Computed values

HfZrP2I2, isolated sheet by LDA -> conduction band minimum below the vacuum level 3.95 eV
AlB2-type vanadium diboride by WC -> lowest zone-centre optic mode frequency (negative when imaginary) 477.3 1/cm
rhombohedral Os4GeSi3 (No. 146) by LDA -> calculated energy band gap 0.42 eV
trigonal magnesium silicon nitride (MgSiN2) (No. 156) by LDA -> C33 334.6 GPa, C44 57.64 GPa, Voigt-Reuss-Hill Poisson ratio ν_VRH 0.277, longitudinal wave velocity of the polycrystalline aggregate 9.354 km/s, v_t (polycrystal) 5.191 km/s, Debye temperature from elastic constants 781.6 K; vs experiment: MgSiN2 (Pna21): Poisson's ratio 0.246 (powder), longitudinal speed of sound 10.33 km/s (polycrystal), transverse speed of sound 5.99 km/s (polycrystal), Debye temperature 900 K (polycrystal, from elastic constants)
Hf4P2Se3SCl2, isolated sheet by PBEsol (remark: doubtful) -> IP 5.32 eV
monoclinic Ge8SSe3Te4 (No. 6), +2.4% [010] uniaxial strain, lateral dimensions fixed by HSE06@PBE -> calculated energy band gap 0.85 eV
monoclinic tantalum platinum selenide (TaPtSe4) (No. 10), P = 6 GPa by PBE+D3(BJ) -> volume 19.6 Å³ per atom
orthorhombic WMo3S6Se2 (No. 25), applied [100]–[001] shear of +3.6% by PET-MAD-S 1.6+D3(BJ) (machine-learned potential) -> elastic strain energy 6.108 meV/atom, σ_shear 2.994 GPa
Cu10Hg2Sb4S13 (I-42m), -1% biaxial strain in the (001) plane by SevenNet-l3i5+D3(BJ) (machine-learned potential) -> volume 19.1 Å³ per atom
Ca2PbSnO6 (I4/m), at 6 GPa by GLLB-SC -> electron effective mass 0.32 m_e
tetragonal barium aluminum tantalate (Ba2AlTaO6) (No. 123), P = 12 GPa by PBEsol -> a-axis length 3.924 angstrom, c-axis lattice parameter 7.767 angstrom, density 8.034 g/cc, average nearest-neighbor distance ⟨d_NN⟩ 2.087 angstrom, average of the 6 shortest interatomic distances from the Al site 1.953 angstrom
rhombohedral Ag2ClBr (No. 166) by PBEsol -> bulk modulus 54 GPa